Ti7SiC8 (P3m1) by rev-vdW-DF2 -> density 4.042 g/cm³, mean distance to the nearest neighbour 1.909 Å, lattice constant a 2.989 Å, lattice constant c 24.39 Å, mean distance from the Ti site to its first shell of neighbours 2.004 Å
PbMgCdSn2S5 (Fmm2), I4mm atomic arrangement with 40% mixed pairs by DFT (PBE) -> volume 24 Å³/atom
CdCl2 (R-3m) by rVV10 -> volume 25 Å³/atom; vs experiment: volume = 24.94 Å³/atom (diffraction)
ordered Al0.5Ga0.5N (P4/mmm), uniaxially strained by -0.5% along [110] by DFT (PBEsol) -> energy relative to the unstrained cell 0.216 meV/atom, uniaxial stress, positive in tension -1.489 GPa
YSc2In3N6 (P3m1) by DFT (PBEsol) -> volume 12 Å³/atom
TiGeO4 (Cmmm) by PW91 -> volume 10 Å³/atom
RbMnSb (P4/nmm), at the lattice parameters of CsMnSb by HSE06 hybrid DFT -> net magnetic moment 0.0 μB/atom
ordered Mg0.5Zn0.5O (Pmn2_1), +1.6% (001) biaxial strain by DFT (PBE) -> energy relative to the unstrained cell 3.699 meV/atom, mean in-plane stress, positive in tension 3.034 GPa
YBi2 (Cmce) by SevenNet-0 (machine-learned potential) -> volume 31 Å³/atom
SrInGe (Pnma) by MACE-MPA-0 (machine-learned potential) -> volume 28 Å³/atom
V2Se8I (I422) by RPBE (remark: doubtful: the cells may differ in a second way, such as a distortion that only some of them made, so their differences needn't come from the stated change) -> calculated band gap 0.0 eV
ordered Ga0.5Al0.5P (R3m) by PET-MAD-S 1.6 (machine-learned potential) -> lowest optical phonon at the zone centre (negative if imaginary) 94.02 cm⁻¹
TiVO4 (P-42_1m), uniaxially strained by -1% along [001] by PET-OMat-S (machine-learned potential) -> energy relative to the unstrained cell 0.877 meV/atom, uniaxial stress, positive in tension -2.718 GPa
ordered TiS0.4Se1.6 (P-3m1) by PBE+D3(BJ) -> density of states within about 0.4 eV of the Fermi level 0.315 states/eV per atom
InAlSe3 (R-3), on the lattice of InAlS3 by DFT (PBEsol) -> calculated band gap 1.3 eV
InTe (R3m), at the lattice parameters of InSe by PET-MAD-S 1.6+D3(BJ) (machine-learned potential) (remark: without LO-TO splitting) -> highest zone-center phonon frequency 246 cm-1
SnSi2 (Imma) by DFT (PBEsol) -> volume 24 Å³/atom
Ti6CN5 (C2/m), +1.5% (100) biaxial strain by DFT (PBE) -> density of states within about 0.4 eV of the Fermi level 0.383 states/eV per atom, energy relative to the unstrained cell 7.291 meV/atom, mean in-plane stress, positive in tension 7.994 GPa
PtAu (P4/mmm), +0.5% (110) biaxial strain by DFT (PBEsol) -> calculated band gap 0.0 eV; vs experiment: unstrained Au0.5Pt0.5 (alloy): band gap = 0 eV (metallic, no gap)
CoGe2 (Cmmm) by DFT-LDA -> density 8.132 g/cm³, mean distance to the nearest neighbour 2.487 Å, lattice constant a 3.797 Å, lattice constant b 13.26 Å, lattice constant c 3.314 Å, mean distance from the Ge site to its first shell of neighbours 2.801 Å; vs experiment: CoGe2 (face-centered orthorhombic): density = 7.5 g/cm³
NbWS2Se2 (P-6m2) by GFN1-xTB (tight binding) -> calculated band gap 0.0 eV
C15 TaV2 (Fd-3m), -4.5% biaxial strain in the (001) plane by DFT-LDA -> density of states within about 0.2 eV of the Fermi level 1.043 states/eV per atom
CsTlPb2F6 (R3), +1% biaxial strain in the (0001) plane by DFT (PBE) -> volume 23 Å³/atom
SbBN2 (Pmmn), at 1.5 GPa by MS2 -> density of states within about 0.2 eV of the Fermi level 0.236 states/eV per atom
La2OSe2, nanosheet by DFT (PBE) -> electron affinity 4.4 eV
L12 SnPd3 (Pm-3m) by BLYP -> bulk modulus 111 GPa
ordered In0.2Ga0.8P (I-4m2), at the lattice parameters of InGa4As5 by r2SCAN meta-GGA -> mean electron effective mass 0.07 m_e
TiSi2N4 (I-42d) by DFT (PBE) -> calculated band gap 2.1 eV
Fe2CoPd (Amm2), at the lattice parameters of Fe2CoNi by DFT-LDA -> net magnetic moment 1.7 μB/atom
SnC (Fm-3m) by DFT (PBEsol) -> density 8.123 g/cm³, mean distance to the nearest neighbour 2.373 Å, lattice constant a 4.746 Å, mean distance from the Sn site to its 6 nearest neighbours 2.373 Å
rock-salt NbN by MACE-MPA-0 (machine-learned potential) -> energy relative to the WC type structure 158.4 meV/atom
LaCuAl3 (I4mm) by RPBE -> density of states within about 0.2 eV of the Fermi level 0.285 states/eV per atom